Simulation summary

| formula | space group | system | functional | remark | result | experimental value |
|---|---|---|---|---|---|---|
| hexagonal In2ZnMg6 | P-62m | - | r2SCAN | - | unit-cell parameter a 8.099 Å; length of lattice vector c 3.397 Å; volumetric mass density 3.794 g cm⁻³; mean nearest-neighbour distance 2.881 Å; average nearest-neighbor distance around In (CN = 11) 3.118 Å | - |
| hexagonal AlSc2 | P6_3/mmc | - | r2SCAN | - | unit-cell parameter a 4.891 Å; length of lattice vector c 6.168 Å | a = 4.888, c = 6.166 Å (Ni2In type, powder, X-ray diffraction) |
| Nb2Sn | I4/mmm | - | r2SCAN | - | unit-cell parameter a 3.551 Å; length of lattice vector c 9.109 Å | - |
| WMo2Al8 | C2/m | - | r2SCAN | - | unit-cell parameter a 9.154 Å; lattice parameter b 3.638 Å; length of lattice vector c 10.03 Å; volumetric mass density 5.993 g cm⁻³; mean nearest-neighbour distance 2.621 Å; lattice angle β of the conventional cell 101.0 degrees | - |
| hexagonal GaPtU | P-62m | silicon on the gallium site, doped with 11.1% silicon | PBEsol | - | unit-cell parameter a 6.893 Å; length of lattice vector c 4.081 Å; mean dopant–neighbour distance over the 12 closest atoms 2.949 Å; lattice volume change on a per-atom basis -0.262 % | - |
| Mn4Ir7Ge6 | Im-3m | - | r2SCAN | not the ground state | unit-cell parameter a 8.037 Å | - |
| tetragonal Cu2AuPd5 | I4/mmm | - | r2SCAN | - | unit-cell parameter a 5.443 Å; length of lattice vector c 7.814 Å | - |
| hexagonal Au3LiNa2 | P6_3/mmc | - | r2SCAN | - | unit-cell parameter a 5.554 Å; length of lattice vector c 8.638 Å | a = 5.53, c = 8.674 Å (ordered MgZn2 type) |
| L12 SnNi3 | Pm-3m | - | r2SCAN | - | unit-cell parameter a 3.691 Å; volumetric mass density 9.731 g cm⁻³; mean nearest-neighbour distance 2.610 Å; minimum atomic pair distance r_min 2.610 Å | a = 3.735 Å (diffraction) |
| monoclinic pentatungsten trisilicide | C2/c | - | r2SCAN | doubtful: a label or description may not fit the structure that was computed | unit-cell parameter a 10.81 Å | - |
| cubic NiUBa2O6 | Fm-3m | - | PBEsol | - | unit-cell parameter a 8.251 Å; volumetric mass density 7.892 g cm⁻³; mean nearest-neighbour distance 2.225 Å; average nearest-neighbor distance around Ba (CN = 12) 2.917 Å | a = 8.336 Å (experimental value quoted from Galasso) |
| Li11PbNb4O16 | P2 | - | r2SCAN | - | unit-cell parameter a 6.202 Å; lattice parameter b 6.234 Å; length of lattice vector c 8.481 Å | - |
| orthorhombic ordered Cd0.75Hg0.25Se0.5Te0.5 | Cmm2 | bismuth on the selenium site, 1 out of 8 | r2SCAN | - | unit-cell parameter a 9.079 Å; lattice parameter b 9.080 Å; length of lattice vector c 6.312 Å; mean dopant–neighbour distance over the 4 closest atoms 2.844 Å; lattice volume change on a per-atom basis 1.454 % | - |
| tetragonal Ru4YP2 | P4_2/mnm | iron on the ruthenium site, 1 out of 16 | r2SCAN | - | unit-cell parameter a 7.426 Å; length of lattice vector c 3.762 Å; mean dopant–neighbour distance over the 9 closest atoms 2.568 Å; lattice volume change on a per-atom basis -0.387 % | - |
| MoTiSe4 | - | sheet | r2SCAN | - | unit-cell parameter a 3.377 Å; lattice parameter b 5.945 Å; thickness between the outermost atoms 3.283 Å | - |
| orthorhombic In5N2As3 | Imm2 | sulfur on the arsenic site (site 1 of 2), 1 out of 9 | r2SCAN | - | unit-cell parameter a 3.974 Å; lattice parameter b 20.41 Å; length of lattice vector c 5.524 Å; mean dopant–neighbour distance over the 4 closest atoms 2.625 Å; lattice volume change on a per-atom basis 0.011 % | - |
| rhombohedral Zr4P3S | R-3m | tantalum on the zirconium site (next to 6 P), 1 out of 16 | r2SCAN | doubtful: the cells may differ in a second way, such as a distortion that only some of them made, so their differences needn't come from the stated change | unit-cell parameter a 3.725 Å; length of lattice vector c 36.78 Å; lattice volume change on a per-atom basis -0.737 % | - |
| orthorhombic ordered SrPtSi0.5Ge2.5 | Amm2 | - | r2SCAN | - | unit-cell parameter a 6.334 Å; lattice parameter b 6.382 Å; length of lattice vector c 10.01 Å; volumetric mass density 7.854 g cm⁻³; mean nearest-neighbour distance 2.635 Å; average nearest-neighbor distance around Sr (CN = 18) 3.431 Å | - |
| tetragonal TaTi2ZrGe2 | P4mm | - | r2SCAN | - | unit-cell parameter a 3.722 Å; length of lattice vector c 7.391 Å | - |
| tetragonal Ga2CoIr2FeHf2 | P-4m2 | - | r2SCAN | doubtful | unit-cell parameter a 4.364 Å; length of lattice vector c 6.198 Å | - |
| hexagonal Al9FeMg3Si5 | P-62m | - | r2SCAN | - | unit-cell parameter a 6.589 Å; length of lattice vector c 7.832 Å | a = 6.64, c = 7.92 Å (diffraction) |
| tetragonal Ni3Pd3PtFe | P-4m2 | - | PBEsol | - | unit-cell parameter a 3.695 Å; length of lattice vector c 7.529 Å | - |
| cubic titanium(II) fluoride | Fm-3m | - | PBEsol | - | unit-cell parameter a 5.097 Å; volumetric mass density 4.306 g cm⁻³; mean nearest-neighbour distance 2.207 Å; average nearest-neighbor distance around F (CN = 4) 2.207 Å | a = 5.156 Å (fluorite); TiF2 (phase not stated): density 3.79 g/cm³ (powder, 298 K) |
| ScGaAl | Pnma | - | r2SCAN | - | unit-cell parameter a 6.666 Å; lattice parameter b 4.063 Å; length of lattice vector c 7.962 Å; volumetric mass density 4.363 g cm⁻³; mean nearest-neighbour distance 2.638 Å; minimum atomic pair distance r_min 2.539 Å | - |
| Zn2Sn2P3Sb | C2 | - | r2SCAN | - | unit-cell parameter a 13.00 Å; lattice parameter b 5.811 Å; length of lattice vector c 5.822 Å | - |
| triclinic Nb5HfC4 | P-1 | - | r2SCAN | - | unit-cell parameter a 3.157 Å; lattice parameter b 6.337 Å; length of lattice vector c 7.073 Å | - |
| tetragonal BaGe3 | I4/mmm | strontium on the barium site (12-fold site), 1 out of 8 | r2SCAN | - | unit-cell parameter a 7.776 Å; length of lattice vector c 12.85 Å; mean dopant–neighbour distance over the 12 closest atoms 3.396 Å; lattice volume change on a per-atom basis -0.738 % | - |
| CdIn2O4 | I41/amd | Cu substituting for Cd, 1 in 4 | r2SCAN | - | unit-cell parameter a 6.504 Å; length of lattice vector c 8.998 Å; mean dopant–neighbour distance over the 4 closest atoms 2.049 Å; lattice volume change on a per-atom basis -2.244 % | - |
| rhombohedral Sc8SiAs3Te4 | R-3m | - | r2SCAN | - | unit-cell parameter a 7.970 Å; length of lattice vector c 20.04 Å | - |
| ilmenite-type VCuO3 | R-3 | antimony on the vanadium site, 1 out of 8 | r2SCAN | - | unit-cell parameter a 4.978 Å; length of lattice vector c 14.11 Å; mean dopant–neighbour distance over the 3 closest atoms 1.953 Å; lattice volume change on a per-atom basis 2.379 % | - |
| awaruite (FeNi3) | - | calcium on the iron site, 1 out of 8 | PBEsol | - | unit-cell parameter a 3.522 Å; mean dopant–neighbour distance over the 12 closest atoms 2.600 Å; lattice volume change on a per-atom basis 2.948 % | - |
| LiNbO2 | P63/mmc | Re substituting for Nb, 1 in 8 | r2SCAN | - | unit-cell parameter a 2.885 Å; length of lattice vector c 10.51 Å; mean dopant–neighbour distance over the 6 closest atoms 2.129 Å; lattice volume change on a per-atom basis -0.479 % | - |